First-principles data

## CdSb2 (space group I4_122)
r2SCANh results
theoretical band gap: 0.56 eV

## Ra2TiO4 (space group P2_1/c)
r2SCAN results
theoretical band gap: 4.50 eV

## Ba4CrHfMo2O12 (space group R-3m)
r2SCAN results
density: 7.23 g/cm³
energy above competing phases: 24 meV/atom
cohesive energy: 6.09 eV/atom
states at Fermi level: 0.32 per eV per atom

## GaSbCl6 (space group P2_1/c)
HSE06+D3 results
volume: 28.2 Å³/atom
expt.: volume 29.48 Å³/atom (diffraction)

## Ba3Ge (space group Cmcm), (021) surface
r2SCAN+rVV10 results
work function: 2.10 eV

## TlCdAsSe3 (space group Pmn2_1), temperature: 300
Boltzmann equation in r2SCAN+rVV10 results
mean lattice thermal conductivity at 300 K by the Boltzmann equation in r2SCAN: 0.42 W/(m K)
lattice thermal conductivity in its worst direction at 300 K by the Boltzmann equation in r2SCAN: 0.37 W/(m K)
ratio of the best direction's lattice thermal conductivity to the worst's at 300 K by the Boltzmann equation in r2SCAN: 1.18
mean width of the phonons, as a share of their frequency, in r2SCAN with dispersion forces at 300 K: 4.9 %
share of the lattice thermal conductivity that is tunnelling between modes in r2SCAN with dispersion forces at 300 K: 31 %

## LiTaO2 (space group P63/mmc)
Boltzmann equation in r2SCAN results
share of the lattice thermal conductivity that is tunnelling between modes at 300 K by the Boltzmann equation in r2SCAN: 0.38 %
ratio of the lattice thermal conductivity in r2SCAN at 300 K in the best direction to that in the worst: 4.5
lattice thermal conductivity in r2SCAN at 300 K in the worst direction: 8.01 W/(m K)
mean width of the phonons, as a share of their frequency, in r2SCAN at 300 K: 1.6 %
mean lattice thermal conductivity at 300 K by the Boltzmann equation in r2SCAN: 26.68 W/(m K)

## Ca3SnS4 (space group Pm-3m)
r2SCAN results
density: 3.24 g/cm³
energy above competing phases: 26 meV/atom
cohesive energy: 4.60 eV/atom

## cadmium metavanadate (space group C2/m)
r2SCAN+U results
volume: 13.6 Å³/atom
expt.: volume 12.01 Å³/atom (diffraction)

## In5Sn24Sb5 (space group F-43m)
r2SCAN results
bulk modulus: 36 GPa

## AlGe8Sb (space group R3m)
HSE06 results
theoretical least direct gap: 0.31 eV

## MgZn3O4 (space group P-43m)
r2SCAN results
density: 5.01 g/cm³
energy above competing phases: 37 meV/atom
cohesive energy: 4.12 eV/atom

## CdTe2 (space group Pnnm), (111) surface
r2SCAN+rVV10 results
surface energy: 0.37 J/m2

## K2FeO4 (space group Pnma), compare: mixture
PBEsol results
volume in PBEsol: 16.16 Å³ per atom
formation energy in PBEsol: -1.484 eV per atom
largest moment on an atom in PBEsol: 1.16 μB
expt.: formation enthalpy -1027 kJ/mol

## In7Ge2P7 (space group R3m)
HSE06 results
theoretical band gap: 0.23 eV

## BaPdSi3 (space group I4mm)
r2SCAN results
energy of formation: -0.50 eV/atom

## Ni2Ir2Cu (space group C2/m)
r2SCAN+rVV10 results
remark: the magnetic order is undecided
largest atomic moment: 0.56 μB
magnetisation: 0.33 T
size of the spin polarisation at Fermi level: 9 %
lead of parallel spins over the best other order: 4 meV per magnetic atom

## Tl2MgNiAl4F18 (space group P-1)
r2SCAN results
remark: the magnetic order is undecided
largest atomic moment: 1.73 μB
magnetisation: 0.07 T
lead of parallel spins over the best other order: 0.0 meV per magnetic atom

## Ni2Al2Ge2O9 (space group P-3c1)
r2SCAN+U results
density: 5.57 g/cm³
energy above competing phases: 77 meV/atom

## barium zincate (space group Pbca), (001)-oriented surface
r2SCAN+rVV10 results
ionization energy: 3.84 eV

## BaLaGaO4 (space group P2_12_12_1), (102)-oriented surface
r2SCAN results
surface energy: 1.01 J/m2

## CaDy3CrMn3B16 (space group Pm)
r2SCAN results
volume: 9.7 Å³/atom

## Ga2AlP3 (space group Pmma)
r2SCAN results
density: 3.50 g/cm³
energy above competing phases: 143 meV/atom
cohesive energy: 3.69 eV/atom

## Ni3PdSi4 (space group Pm)
r2SCAN results
shear modulus: 81 GPa
Young's modulus: 210 GPa

## Zr6WN8 (space group Fm-3m)
r2SCAN results
density: 7.57 g/cm³
cohesive energy: 7.00 eV/atom
states at Fermi level: 0.391 per eV per atom

## SiSeS (space group I2_12_12_1)
r2SCAN results
theoretical band gap: 2.94 eV

## HgTaS2 (space group R-3m)
r2SCAN+rVV10 results
volume: 21.4 Å³/atom

## spinel zinc gallate (space group Fd-3m), wavelength: 266, thickness: 1200, diameter: 40, bias: 3, gap: HSE06, bands: semilocal
HSE06, with r2SCAN's spin-orbit correction results
theoretical band gap in the photodiode: 4.40 eV

## SrMg2N2 (space group P-3m1)
r2SCAN results
bulk modulus: 102 GPa

## Lu4TiSn3O14 (space group R-3m)
MPB, on r2SCAN with the gap of HSE06 results
shortest wavelength at which a waveguide's dispersion is anomalous: 588 nm

## CuMg2AlTe4 (space group I-42m)
HSE06 results
energy of formation: -0.76 eV/atom

## L12 hafnium trialuminide (space group Pm-3m), spin-orbit: if heavy
the bands' velocities (r2SCAN, with PBEsol's spin-orbit correction) results
plasma energy in r2SCAN, with any correction for spin-orbit coupling: 7.16 eV